First-principles data

Experiment gives unstrained NiAl3 (Pnma) a band gap of 0 eV (metallic, no gap). Calculations on nickel trialuminide (C2/m) (-1% uniaxial deformation along [100]) with DFT (PBEsol) yield a computed energy band gap of 0.0 eV.
With PBEsol+D3(BJ), we obtain for Rb3Li2I5 (Immm) a me* of 0.27 m0.
Calculations on HfTiVN3 (P3m1) (biaxially strained by +1.6% in the (0001) plane) with HSE06 hybrid DFT yield a computed energy band gap of 0.0 eV.
Calculations on HfGa2Al3 (P-4m2) with SevenNet-0 (machine-learned potential) (remark: doubtful: the cell is unstable against strain in DFT) yield a c11 of 103.5 GPa, a c12 of 75.58 GPa, a c13 of 52.85 GPa, a c33 of 128.0 GPa and a c44 of -5.69 GPa.
Calculations on InGaPAs (Pmm2) (-1.2% uniaxial deformation along [001]) with HSE06 hybrid DFT yield a computed energy band gap of 1.2 eV.
With r2SCAN meta-GGA, we obtain for ZnCdTe2 (Pmc21) a crystallographic density Dx of 5.655 g/cm^3, an average nearest-neighbor distance of 2.696 Å, a cell length a of 4.451 Å, a b lattice parameter of 7.769 Å, a unit-cell parameter c of 7.354 Å and a Zn-site bond length averaged over the 4 nearest neighbours of 2.662 Å.
As measured, unstrained ScVO4 (I41/amd) has a volume of 11.72 Å³/atom (diffraction). With r2SCAN+D3(BJ), we obtain for scheelite scandium vanadate (biaxially strained by -0.75% in the (001) plane) a volume of 10 Å3/atom.
Calculations on Be2Cd2STe3 (Pmm2) with PET-MAD-S 1.6 (machine-learned potential) yield a formation energy per atom of -0.5 eV atom⁻¹.
Calculations on CsAlC2S6 (R-3) with mTASK yield a computed energy band gap of 1.8 eV.
With r2SCAN meta-GGA, we obtain for Cd2AuZn3 (R-3m) a crystallographic density Dx of 10.01 g/cm^3, an average nearest-neighbor distance of 2.747 Å, a cell length a of 5.310 Å, a unit-cell parameter c of 12.59 Å and a Cd-site bond length averaged over the 16 nearest neighbours of 3.115 Å.
With PET-OMat-S (machine-learned potential), we obtain for Y3ScPt4 (P4/mmm) (remark: without LO-TO splitting) a maximum zone-center phonon frequency (no LO-TO splitting) of 242 cm-1.
With DFT-LDA, we obtain for half-Heusler ZrIrAs (F-43m) a volume of 18 Å3/atom.